{"formula": "Li", "sg": "Fm-3m", "xc": "DFT-PBEsol", "mass density [g/cc]": 0.575, "nearest-neighbor distance averaged over all atoms [Å]": 3.049, "lattice parameter a [Å]": 4.311, "smallest separation between any lithium atom and another atom [Å]": 3.049, "experimental value": "density 0.5445 g/cm³ (ccp, 78 K), a = 4.388 Å (γ, fcc, cold-worked, below -201 C)"}
{"formula": "c-BN", "case": "biaxially strained by -0.5% in the (001) plane", "xc": "DFT-PBEsol", "mass density [g/cc]": 3.539, "nearest-neighbor distance averaged over all atoms [Å]": 1.558, "minimum first-shell distance around N [Å]": 1.558, "longest N–neighbour distance in the first coordination sphere [Å]": 1.558, "strain perpendicular to the (001) plane [%]": 0.230, "experimental value": "unstrained BN (cubic (β), F-43m): density 3480 kg/m³, or 3.48 g/cm³"}
{"formula": "Ga2Ge", "sg": "No. 140", "xc": "DFT-PBEsol", "mass density [g/cc]": 6.226, "nearest-neighbor distance averaged over all atoms [Å]": 2.653, "lattice parameter a [Å]": 6.029, "length of lattice vector c [Å]": 6.226, "average distance from the Ga site to its 15 nearest neighbors [Å]": 3.209}
{"formula": "TaMo", "sg": "No. 123", "case": "(3+3) SL", "xc": "DFT-PBEsol", "mass density [g/cc]": 14.04, "nearest-neighbor distance averaged over all atoms [Å]": 2.756, "lattice parameter a [Å]": 3.187, "length of lattice vector c [Å]": 9.676, "average distance d_avg from Mo to the 8 nearest atoms [Å]": 2.740, "average distance d_avg from Ta to the 8 nearest atoms [Å]": 2.803}
{"formula": "zinc-blende GaP", "sg": "F-43m", "xc": "DFT-PBEsol", "mass density [g/cc]": 4.165, "nearest-neighbor distance averaged over all atoms [Å]": 2.354, "lattice parameter a [Å]": 5.435, "average distance from the Ga site to its 4 nearest neighbors [Å]": 2.354, "experimental value": "density 4130 kg/m³ (cubic -43m), a = 5.45 Å (zincblende, 300 K)"}
{"formula": "ScAl2GaN4", "sg": "No. 166", "xc": "DFT-PBEsol", "mass density [g/cc]": 5.008, "nearest-neighbor distance averaged over all atoms [Å]": 2.082, "lattice parameter a [Å]": 2.979, "length of lattice vector c [Å]": 29.07, "average distance from the Al site to its 6 nearest neighbors [Å]": 2.061}
{"formula": "KAs4O6I", "sg": "No. 191", "xc": "DFT (r2SCAN)", "mass density [g/cc]": 4.145, "nearest-neighbor distance averaged over all atoms [Å]": 2.077, "lattice parameter a [Å]": 5.295, "length of lattice vector c [Å]": 9.265, "average distance from the I site to its 24 nearest neighbors [Å]": 3.822, "experimental value": "a = 5.27, c = 9.157 Å (diffraction)"}
{"formula": "zinc-blende GaSb", "case": "ε_[001] = +2%, uniaxial", "xc": "DFT-PBEsol", "mass density [g/cc]": 5.534, "nearest-neighbor distance averaged over all atoms [Å]": 2.653, "minimum first-shell distance around Ga [Å]": 2.653, "longest Ga–neighbour distance in the first coordination sphere [Å]": 2.653, "mean transverse strain ε_trans [%]": -0.575, "experimental value": "unstrained GaSb (zincblende, F-43m): density 5.62 g/cm³"}
{"formula": "D022 TaNi3", "sg": "I4/mmm", "xc": "DFT-PBEsol", "mass density [g/cc]": 12.46, "nearest-neighbor distance averaged over all atoms [Å]": 2.536, "lattice parameter a [Å]": 3.586, "length of lattice vector c [Å]": 7.402, "average distance from the Ni site to its 12 nearest neighbors [Å]": 2.563, "experimental value": "a = 3.627, c = 7.455 Å (diffraction)"}
{"formula": "antifluorite Mg2Sn", "case": "biaxially strained by +1% in the (001) plane", "xc": "DFT-PBEsol", "mass density [g/cc]": 3.576, "nearest-neighbor distance averaged over all atoms [Å]": 2.933, "minimum first-shell distance around Mg [Å]": 2.933, "longest Mg–neighbour distance in the first coordination sphere [Å]": 2.933, "strain perpendicular to the (001) plane [%]": -0.762, "experimental value": "unstrained Mg2Sn (cubic, Fm-3m): density 3.6 g/cm³ (298 K)"}
{"formula": "L12 TiAl3", "sg": "Pm-3m", "xc": "DFT-PBEsol", "mass density [g/cc]": 3.473, "nearest-neighbor distance averaged over all atoms [Å]": 2.792, "lattice parameter a [Å]": 3.949, "average distance d_avg from Al to the 12 nearest atoms [Å]": 2.792, "average distance d_avg from Ti to the 12 nearest atoms [Å]": 2.792, "experimental value": "a = 4.001 Å (metastable L1_2, AuCu3 type, made by mechanical alloying); TiAl3 (tetragonal, I4/mmm): density 3.37 g/cm³"}
{"formula": "AlNi", "sg": "No. 164", "xc": "DFT-PBEsol", "mass density [g/cc]": 5.635, "nearest-neighbor distance averaged over all atoms [Å]": 2.401, "lattice parameter a [Å]": 2.717, "length of lattice vector c [Å]": 7.901, "average distance from the Al site to its 12 nearest neighbors [Å]": 2.663, "experimental value": "AlNi (Pm-3m): density 5.88 g/cm³"}
{"formula": "ordered Cs0.25Rb0.75Cl", "sg": "No. 221", "xc": "DFT-PBEsol", "mass density [g/cc]": 2.996, "nearest-neighbor distance averaged over all atoms [Å]": 3.326, "lattice parameter a [Å]": 6.652, "average distance d_avg from Rb to the 6 nearest atoms [Å]": 3.326, "average distance d_avg from Cs to the 6 nearest atoms [Å]": 3.326}
{"formula": "HfNb3B8", "sg": "P6/mmm", "xc": "DFT-PBEsol", "mass density [g/cc]": 8.142, "nearest-neighbor distance averaged over all atoms [Å]": 2.005, "lattice parameter a [Å]": 6.209, "length of lattice vector c [Å]": 3.321, "average distance d_avg from Hf to the 12 nearest atoms [Å]": 2.448, "average distance d_avg from Nb to the 12 nearest atoms [Å]": 2.442}
{"formula": "BeSnS2", "sg": "P3m1", "xc": "DFT-PBEsol", "mass density [g/cc]": 3.682, "nearest-neighbor distance averaged over all atoms [Å]": 2.267, "lattice parameter a [Å]": 3.529, "length of lattice vector c [Å]": 8.021, "average distance from the Sn site to its 4 nearest neighbors [Å]": 2.812}
{"formula": "LiCa", "sg": "P4/mmm", "xc": "DFT-PBEsol", "mass density [g/cc]": 1.280, "nearest-neighbor distance averaged over all atoms [Å]": 3.409, "average distance d_avg from Ca to the 12 nearest atoms [Å]": 3.585, "average distance d_avg from Li to the 12 nearest atoms [Å]": 3.585}